LDA run on trigonal InAg5SbO6 (P312, trigonal) finished: DOS within ~0.4 eV of E_F = 0.132 states/eV per atom
HSE06@PBE run on rhombohedral Rb2TeCl3Br3 (R3m, rhombohedral), +4.5% axial strain along [11-20] at fixed cross-section finished: computed energy band gap = 2.93 eV
PBE run on trigonal Zn3CdS4 (P3m1, trigonal) finished: computed energy band gap = 1.63 eV; vs lab value: Cd0.25Zn0.75S (alloy, P63mc): band gap 3.2 eV (film, optical absorption)
PBEsol run on w-BN (P63mc), +1.5% biaxial strain in the (10-10) plane, other dimensions held finished: computed minimum direct band gap = 8.024 eV; vs lab value: BN (hexagonal (h-BN), P63/mmc): smallest direct gap 6.4 eV (film, 300 K, photocurrent spectroscopy)
r²SCAN run on monoclinic Cd3MgS4 (Pm, monoclinic), keeping the MgZn3S4 lattice finished: ⟨d_NN⟩ = 2.387 Å, avg. NN distance at the Cd site (4 neighbors) = 2.458 Å
revPBE run on cubic BZO (Pm-3m, cubic) finished: V/N = 15.4 Å³ per atom; vs lab value: volume 14.73 Å³/atom (diffraction)
PET-OMAD-S (machine-learned potential) run on trigonal Zr3CN2 (P-3m1, trigonal) finished: V/N = 12.1 Å³ per atom
PET-OMat-S (machine-learned potential) run on InP (indium(III) phosphide) finished: empirical-model Hv = 4.645 GPa, polycrystalline P-wave velocity = 4.656 km/s, polycrystalline shear wave velocity = 2.593 km/s, elastic-constant Debye temperature T_D = 288.5 K; vs lab value: Knoop hardness 430 kgf/mm², or 4.22 GPa (cubic), longitudinal speed of sound 5.13 km/s, transverse speed of sound 3.1 km/s, Debye temperature 425 K
PET-OMat-S (machine-learned potential) run on hexagonal MnS (manganese monosulfide) (P63/mmc, hexagonal), -3.6% axial strain along [0001] at fixed cross-section finished: strain energy per atom = 7.093 meV per atom, uniaxial stress (+ tensile, − compressive) = -5.245 GPa
revPBE+D3(BJ) run on LaCu2 (P6/mmm) finished: DOS within ~0.2 eV of E_F = 0.607 states/eV per atom, avg. Fermi velocity v_F = 5.360 10⁵ m/s
MS2 run on BaCaZr2O6 (P4/mmm) finished: computed energy band gap = 3.50 eV
PBEsol run on rhombohedral Pb3Ge2Te5 (R-3m, rhombohedral), (10-10) biaxial strain, ε = -2% finished: strain energy per atom = 7.085 meV per atom, mean in-plane normal stress in the tension-positive convention = -1.874 GPa
vdW-DF-cx run on CuInSe2 (P3m1), +2% biaxial strain in the (0001) plane (remark: without LO-TO splitting) finished: ω_max(Γ) = 222 cm⁻¹; vs lab value: unstrained CuInSe2 (I-42d): highest zone-centre phonon 212 cm⁻¹ (unpolarised far-infrared reflectivity)
LDA run on monoclinic CuCo7Ta4 (C2/m, monoclinic), (100) biaxial strain, ε = +0.5% finished: DOS within ~0.4 eV of E_F = 1.350 states/eV per atom
r²SCAN run on rhombohedral MoWN (R3m, rhombohedral), under 6 GPa finished: DOS within ~0.2 eV of E_F = 0.518 states/eV per atom, avg. Fermi velocity v_F = 4.062 10⁵ m/s
PET-OMat-S (machine-learned potential) run on W2VN3 (P-6) finished: incompressibility = 302 GPa
vdW-DF-cx run on inverse perovskite PbBa3O finished: polycrystalline P-wave velocity = 3.459 km/s, polycrystalline shear wave velocity = 2.066 km/s, elastic-constant Debye temperature T_D = 214.0 K
r²SCAN run on monoclinic FeLiF4 (P21/c, monoclinic) finished: largest local magnetic moment (spin contribution) = 4.270 Bohr magnetons
PET-OMAD-S (machine-learned potential) run on trigonal Hg3CdS2Se2 (P3m1, trigonal) finished: V/N = 26.9 Å³ per atom
revPBE+D3(BJ) run on rhombohedral Sn2SrAs2 (R-3m, rhombohedral), +1.6% (0001) biaxial strain, out-of-plane dimension fixed (remark: without LO-TO splitting) finished: ω_max(Γ) = 191 cm⁻¹
vdW-DF-cx run on Fe2SbCl, atomically thin sheet finished: DOS within ~0.2 eV of E_F = 0.411 states/eV per atom, spin polarization around the Fermi energy = 36.03 %, largest local magnetic moment (spin contribution) = 2.397 Bohr magnetons
PBE run on AuCuO (Cmme) finished: V/N = 15.7 Å³ per atom
PBE run on Nb5MoN6 (Amm2) finished: V/N = 10.6 Å³ per atom
TPSS run on CdCu3O4 (Pm-3m) finished: DOS within ~0.2 eV of E_F = 0.704 states/eV per atom